DFT results

Compound & Symmetry & System & measured & Functional & Remark & Result \\
\hline
carbon diselenide (CSe2) & Pbcn & - & - & PBEsol+D3(BJ) & doubtful & average electron effective mass 1.44 m_0 \\
Fe4Sr2GeP3 & Amm2 & - & - & HSE & - & theoretical energy gap 0.00 eV \\
ZnMgSSe & Pm & -0.8% biaxial strain in the (001) plane & - & PET-MAD-S 1.6+D3(BJ) (machine-learned potential) & - & E_strain 1.018 meV per atom; average in-plane stress (tensile positive) -0.913 GPa \\
Nb3MoRu2 & P4/mmm & +0.75% uniaxial strain along [001] & - & PET-OMAD-S (machine-learned potential) & - & V/N 15.8 Å3/atom \\
Mo3NbCN3 & Amm2 & - & - & DFT-LDA & doubtful: it includes the strain energy of another functional's geometry & formation energy per atom -0.61 eV atom⁻¹ \\
ZnLi2GeS2Se2 & Fmm2 & - & - & GGA-PBEsol & doubtful & directionally averaged hole effective mass (harmonic mean) 0.844 m_0 \\
TaNb3Pt2Si4 & Cm & - & - & PET-OMat-S (machine-learned potential) & - & formation energy per atom -0.69 eV atom⁻¹ \\
C10H8N2S2 & P21/c & at 2 GPa & C10H8N2S2 (P21/c) at ambient pressure: volume = 10.94 Å³/atom (153 K, diffraction) & r²SCAN+D3(BJ) & - & V/N 9.4 Å3/atom \\
TiSHCl & R3m & +1.6% biaxial strain in the (0001) plane & - & DFT-LDA & - & directionally averaged hole effective mass (harmonic mean) 1.486 m_0; E_strain 5.322 meV per atom; average in-plane stress (tensile positive) 3.892 GPa \\
Pd2AgCu3 & P4/mmm & - & - & GGA-PBEsol & - & DOS near E_F (about ±0.2 eV) 0.242 states/eV per atom; shear modulus (VRH average) 43.46 GPa; E_Hill 119.9 GPa; relative total energy (I4/mmm phase taken as zero) 4.73 meV per atom; VRH Poisson's ratio 0.380 \\
FePd6Cu & P4/mmm & - & - & HSE & doubtful & formation energy per atom -0.24 eV atom⁻¹ \\
Au5ZnP & P4/mmm & - & - & PET-OMat-S (machine-learned potential) & - & frequency of the lowest Γ-point optical mode (negative values denote imaginary frequencies) 36.03 cm-1 \\
PdAu2 & C2/m & -3.6% uniaxial strain along [010] & - & MACE-MPA-0 (machine-learned potential) & - & E_strain 4.178 meV per atom; uniaxial stress (tension positive) -1.990 GPa \\
Au3AsSSe3 & Cm & - & - & MN15-L & - & DOS near E_F (about ±0.2 eV) 0.300 states/eV per atom \\
YIn3AlN5 & R3m & - & - & SevenNet-0 (machine-learned potential) & without LO-TO splitting & highest optical phonon frequency at Γ 679 cm-1 \\
Ni5Pt2Co & I4/mmm & - & - & r²SCAN & - & formation energy per atom -0.05 eV atom⁻¹ \\